Calculated properties

## NiFe2Co (space group P-6m2)
PBE results
calculated band gap: 0.00 eV

## orthorhombic Ni<sub>4</sub>Pd (space group Immm)
PET-OMat-S (machine-learned potential) results
shear modulus (Hill average): 77.12 GPa
Young's modulus (Hill average): 204.0 GPa

## orthorhombic boron nitride (space group Fmm2), -1.5% biaxial strain parallel to (010)
GW (G0W0 from PBE) results
calculated smallest direct gap: 6.375 eV
measured: BN (hexagonal (h-BN), P63/mmc): smallest direct gap = 6.4 eV (film, 300 K, photocurrent spectroscopy)

## tetragonal MoCu (space group P4/mmm)
PBE results
formation energy: 0.24 eV/atom

## orthorhombic InB<sub>7</sub>N<sub>8</sub> (space group Cmm2)
PET-MAD-S 1.6+D3(BJ) (machine-learned potential) results
formation energy: -0.87 eV/atom

## trigonal Cr<sub>2</sub>HfCN<sub>2</sub> (space group P3m1)
MACE-MPA-0 (machine-learned potential) results
volume: 9.4 Å³/atom

## Ge3C (space group P63mc)
optB88-vdW results
density of states within about 0.2 eV of the Fermi level: 0.179 states/eV per atom

## orthorhombic Pb<sub>2</sub>HfTiO<sub>6</sub> (space group Amm2)
SevenNet-l3i5 (machine-learned potential) results
lowest optical phonon at the zone centre (negative if imaginary): -48.43 cm⁻¹

## tetragonal ordered InSb<sub>0.5</sub>As<sub>0.5</sub> (space group P-4m2)
PBEsol results
volume: 32.2 Å³/atom

## monoclinic hafnium silicate (space group P2<sub>1</sub>), -2% biaxial strain parallel to (001)
PBEsol results
remark: doubtful
hole mass (harmonic mean over directions): 3.434 m_e

## monoclinic OsRuAs<sub>4</sub> (space group P2/m)
PBE results
mean electron effective mass: 0.34 m_e

## monoclinic Na<sub>2</sub>H<sub>2</sub>OS (space group Pm), uniaxial strain ε = -0.8% along [001]
PET-OMAD-S (machine-learned potential) results
volume: 14.1 Å³/atom